{"formula": "Ti6SeS5", "sg": "P-6m2, hexagonal", "case": "(0001) in-plane biaxial strain of -1.5%", "xc": "PET-OMat-S (machine-learned potential)", "atomic volume [Å3/atom]": 14.9}
{"formula": "Fe5Co3", "sg": "Im-3m, cubic", "xc": "DFT-PBEsol", "density of states N(E) averaged over approximately EF ± 0.2 eV [states/eV per atom]": 0.492, "spin polarization around the Fermi energy [%]": -34.77, "largest single-site spin moment (m_max) [μ_B]": 2.653}
{"formula": "ordered Li0.5Na0.5Br", "sg": "P4/mmm, tetragonal", "xc": "DFT-PBE", "conduction-band effective mass [m_0]": 0.31}
{"formula": "WC-type NbN", "sg": "P-6m2, hexagonal", "case": "uniaxial [0001] strain of +2%", "xc": "DFT-PBEsol", "atomic volume [Å3/atom]": 10.7, "lab value": "unstrained NbN (P-6m2): volume 10.44 Å³/atom (diffraction)"}
{"formula": "Sn2BiTaO6", "sg": "I4/m, tetragonal", "xc": "HSE06@PBE", "computed Eg [eV]": 2.02}
{"formula": "SrGa2O4", "sg": "Cc, monoclinic", "xc": "DFT-PBEsol", "mass density [g/cm3]": 4.819, "average distance from each atom to its closest neighbor [Å]": 1.927, "cell length a [Å]": 5.323, "b [Å]": 8.904, "c-axis length [Å]": 8.467, "cell angle beta (conventional cell) [degrees]": 91.36}
{"formula": "BeCd3O4", "sg": "Cm", "xc": "DFT (LDA)", "atomic volume [Å3/atom]": 12.8}
{"formula": "NaBSe2", "sg": "Amm2, orthorhombic", "xc": "DFT-PBE", "atomic volume [Å3/atom]": 26.0}
{"formula": "MgAg", "sg": "Pm-3m, cubic", "xc": "vdW-DF-cx", "remark": "without LO-TO splitting", "highest phonon wavenumber at q = 0 (without LO–TO splitting) [cm^-1]": 218}
{"formula": "ordered CaZr0.5Ti0.5O3", "sg": "I4/m, tetragonal", "xc": "DFT-PBE", "computed lowest direct band-gap energy E_dir [eV]": 2.888}
{"formula": "Rb2KAsF6", "sg": "Fm-3m", "case": "on the lattice of Rb2KInF6", "xc": "DFT-r2SCAN", "remark": "doubtful", "conduction-band effective mass [m_0]": 1.30}
{"formula": "ordered Si0.3125Ge0.6875", "sg": "P3m1, trigonal", "xc": "DFT-PBEsol", "atomic volume [Å3/atom]": 21.8}